Computed values

Calculations on a H_i center in Sc1 Se2 [C2/m, monoclinic] with the study of a defect in HSE06 (with r2SCAN's lattice and size correction) yield a HSE06 formation energy of H_i⁺ at the VBM (H2 gas reference) of 0.71 eV.
Calculations on the (311) surface of KSrTbWO6 [F-43m] with r2SCAN yield a surface energy γ of 1.17 J m⁻².
With r2SCAN, we obtain for the (131) surface of HfMoTc [Cmcm] a work function φ of 4.40 eV.
Calculations on Co1 Fe3 [P6_3/mmc, hexagonal] with r2SCAN yield a crystallographic density Dx of 8.01 g cm⁻³, a signed distance to the hull of all other phases (positive above) of 230 meV per atom, an atomisation energy per atom of 4.58 eV per atom and a DOS at the Fermi level of 0.69 per eV per atom.
With r2SCAN+rVV10, we obtain for Ba1 Pd3 Sn1 [I4mm, tetragonal] an E_f of -0.59 eV per atom.
With r2SCAN, we obtain for the (010) face of Cu1 N1 Ti2 [Cmcm, orthorhombic] a surface energy γ of 2.22 J m⁻².
With the study of a defect (r2SCAN, against HSE06's band edges, with one trapped carrier's self-interaction removed), we obtain for an Ag_i center in corundum-type Mg4Ta2O9 an energy of formation of the defect with the Fermi energy at the gap centre, in the growth limit that favours it of 3.94 eV and an Ag_i formation energy (EF at midgap, elemental Ag reference) of 3.94 eV.
Calculations on NaNd(CO3)2 [Pmc21] with G0W0@r2SCAN, before the exciton (remark: 4f levels left out) yield a one-shot GW bandgap before subtracting the exciton binding energy of 8.17 eV.
With r2SCAN+rVV10, we obtain for a neutral Te vacancy in AgZn2AlTe4 [I-42m] (Te-rich) an E_form of 2.87 eV.
With r2SCAN, we obtain for the (110) face of Ca1 La2 Sb2 [I4/mmm, tetragonal] a r2SCAN E_ads(H2O, molecular) of -1.01 eV.
Calculations on As1 Cu1 O4 [C2/c, monoclinic] with PBEsol yield a crystallographic density Dx of 4.13 g cm⁻³ and a signed distance to the hull of all other phases (positive above) of 38 meV per atom.
With r2SCAN+rVV10, we obtain for Sn15 Te16 Ti1 [Im-3m, cubic] a G of 24 GPa and a Young's modulus of 60 GPa.
With r2SCAN+rVV10, we obtain for the (-211) face of Br4 Li1 Te1 [P-1, triclinic] a surface energy γ of 0.16 J m⁻².
Calculations on BaBS3 [P1] with r2SCAN+rVV10 yield a computed energy gap of 1.88 eV.
Calculations on Ca on Sc's site in ScAl3N4 [Amm2] with the study of a defect (r2SCAN, against HSE06's band edges, with one trapped carrier's self-interaction removed) yield an energy of formation of the defect with the Fermi energy at the gap centre, in the growth limit that favours it of 1.75 eV.
With r2SCAN, we obtain for the (100) face of O4 Pb1 Ti1 [I4_1md, tetragonal] (remark: with the H2O split) an E_ads(H2O) on a metal or metalloid ion of -1.39 eV and a ΔΔE_ads(H2O − NH3) at a metal/metalloid ion site of 0.03 eV.
With r2SCAN, we obtain for Ga2 Si1 Ta5 [I4/mcm, tetragonal] an E_f of -0.44 eV per atom.
Calculations on TlInSe2 [I4/mcm] with HSE06+D3 yield a volume of 26.6 Å3/atom. Experiment gives it a volume of 27.90 Å³/atom (diffraction).
With r2SCAN, we obtain for Rh7 Ta1 [P4/mmm, tetragonal] a crystallographic density Dx of 13.23 g cm⁻³, an atomisation energy per atom of 6.01 eV per atom and a DOS at the Fermi level of 1.071 per eV per atom.
Calculations on O6 Sr2 U1 Zn1 [P2_1/c, monoclinic] with HSE06 yield a computed energy gap of 3.66 eV.
Calculations on the (151) face of Ge3 Pd5 Sc2 [Cmc2_1, orthorhombic] with r2SCAN yield a surface energy γ of 1.32 J m⁻².
Calculations on Li2 Si1 Te4 Zn1 [I-42m, tetragonal] with HSE06 yield a computed smallest valence-to-conduction band separation at the same k-point of 1.82 eV and a bandgap calculated with spin–orbit coupling (SOC) of 1.56 eV.
Calculations on the (100) face of Bi2 In2 Sn5 [C2/m, monoclinic] with RPBE (remark: relaxed again to an a axis 22% longer than its try's) yield an OH adsorption energy (RPBE) of 0.43 eV.
Calculations on Al8 Cd7 Mg1 Sb8 Te8 [P1, triclinic] with HSEsol yield a volume of 31.0 Å3/atom.
With the study of doping limits (r2SCAN+rVV10, against HSE06's band edges), we obtain for B2 C4 Ca1 [Amm2, orthorhombic] a lowest Fermi level attainable by p-type doping, referenced to the VBM of 0.27 eV and an n-type doping limit below the conduction band minimum of -1.56 eV.
With r2SCAN, we obtain for the (100) face of Ca3 O7 V2 [Cmc2_1, orthorhombic] an electron affinity χ from a semilocal functional of 2.08 eV and an E_vac − E_VBM (semilocal DFT) of 2.26 eV.
With r2SCAN+rVV10, we obtain for Ce3Pt3Sb4 [I-43d] a crystallographic density Dx of 10.58 g cm⁻³, a signed distance to the hull of all other phases (positive above) of -25 meV per atom and an atomisation energy per atom of 5.42 eV per atom.
Calculations on Ag1 Cu1 Hg1 Se4 Si1 [I-4, tetragonal] with r2SCAN+rVV10 yield a net magnetic moment μ of 0.00 μB/atom.
With r2SCAN, we obtain for Be1 Co1 Ta4 [I422, tetragonal] a bulk modulus K of 216 GPa.
With r2SCAN, we obtain for the (211) face of Heusler Co2FeSi a work function φ of 4.31 eV.
Calculations on Ag4 O4 S1 Te1 [P2_13, cubic] with r2SCAN yield a bulk modulus K of 44 GPa.
Calculations on Hg3 Th1 [P6_3/mmc, hexagonal] with r2SCAN yield a volume of 24.9 Å3/atom. In experiments on Hg3 Th1 (P63/mmc), the volume is 23.94 Å³/atom (diffraction).